First-principles data

Within RPBE, Heusler Ni2SnV is found to have an a-axis length of 6.117 Å. Experimentally, it has a = 6.04 Å (L2_1).
Mn5Si3-type Si3Y5 was studied in vdW-DF2, where its a-axis length equals 8.556 Å and its unit-cell edge length c equals 6.513 Å. As measured, it has a = 8.403, c = 6.303 Å (Mn5Si3 type).
Within GGA-PBEsol, B19 TiPt (space group Pmma) is found to have an a-axis length of 4.574 Å, a lattice parameter b of 2.740 Å and a unit-cell edge length c of 4.824 Å. In the lab, TiPt (Pmma) shows a = 4.592, b = 2.761, c = 4.838 Å (powder, on the paper's own axes).
Within optB88-vdW, CdS4Tm2 (space group Fd-3m) is found to have an a-axis length of 11.142 Å. Experiment gives it a = 11.1 Å (spinel).